Compound, Symmetry, Case, Theory, Remark, Highest phonon wavenumber at q = 0 (without LO–TO splitting) [cm⁻¹], expt.
moganite (SiO2), "C2/c, #15", (010) in-plane biaxial strain of +0.5%, GGA-PBEsol, without LO-TO splitting, 1171, "unstrained SiO2 (rutile (stishovite), P42/mnm): highest zone-centre phonon = 967 cm⁻¹ (Raman scattering)"
HfPdGe, "F-43m, #216", keeping the TiPdGe lattice, GGA-PBEsol, without LO-TO splitting, 242, -
BaSrH3I, "C2/m, #12", keeping the BaSrH3Br lattice, r²SCAN, without LO-TO splitting, 1023, -
YCrF6, "R-3, #148", (0001) in-plane biaxial strain of -3%, GGA-PBEsol, without LO-TO splitting, 628, -
SrBi2Sc2O7, "R32, #155", -, r²SCAN+D3(BJ), without LO-TO splitting, 790, -
Zn5S2Se2Te, "R3m, #160", -, r²SCAN, without LO-TO splitting, 330, -
TiMoSiC3, P3m1, -, PET-OMat-S (machine-learned potential), without LO-TO splitting, 766, -
Co7Cu, "Fm-3m, #225", -, EAM (force field), without LO-TO splitting, 314, -